{"compound": "Ba2BeN2", "space_group": "No. 139", "system": "-1.5% uniaxial strain along [100]", "method": "GGA-PBEsol", "remark": "doubtful", "direction-averaged optical dielectric constant": 6.781, "long-wavelength index of refraction (isotropic average)": 2.604}
{"compound": "AlGaSnI6", "space_group": "No. 146", "method": "PBEsol+D3(BJ)", "K0 [GPa]": 22}
{"compound": "GaN", "space_group": "No. 136", "method": "GFN1-xTB (tight binding)", "volume [A^3/atom]": 14, "experiment": "GaN (P63mc): volume = 11.52 Å³/atom (diffraction)"}
{"compound": "Mg2Al2S3Te2", "space_group": "No. 164", "system": "at 4.5 GPa", "method": "rVV10", "volume [A^3/atom]": 23}
{"compound": "ordered In0.5Ga0.5Se", "space_group": "No. 31", "method": "GGA-PBEsol", "θD from elastic constants [K]": 221.6}
{"compound": "MgAlGaSnAs4", "space_group": "No. 82", "system": "at 1 GPa", "method": "HISS", "volume [A^3/atom]": 24}
{"compound": "Al2NP", "space_group": "No. 31", "method": "GGA-PBEsol", "θD from elastic constants [K]": 578.4}
{"compound": "In2STeSe", "space_group": "Cc", "method": "r²SCAN", "Te–neighbour distance averaged over the 3 closest atoms [Å]": 2.826, "Se–neighbour distance averaged over the 3 closest atoms [Å]": 2.654}
{"compound": "VAg3Au", "space_group": "No. 63", "method": "r²SCAN", "remark": "not the ground state; doubtful", "volume [A^3/atom]": 16}
{"compound": "Sr3Sc4O9", "space_group": "No. 166", "method": "rigid-ion Morse (force field)", "elastic stiffness coefficient c44 [GPa]": 55.20, "highest Γ-point phonon frequency of the simulation cell [cm⁻¹]": 873.8, "ν (Hill average)": 0.280, "longitudinal acoustic velocity (polycrystalline average) [km s⁻¹]": 7.158, "polycrystalline shear wave velocity [km s⁻¹]": 3.957, "θD from elastic constants [K]": 542.6}
{"compound": "BaPtTe", "space_group": "No. 109", "method": "r²SCAN", "highest Γ-point phonon frequency of the simulation cell [cm⁻¹]": 162.8}
{"compound": "TiV2C2", "space_group": "No. 166", "method": "SG4", "calculated electronic band gap [eV]": 0.0}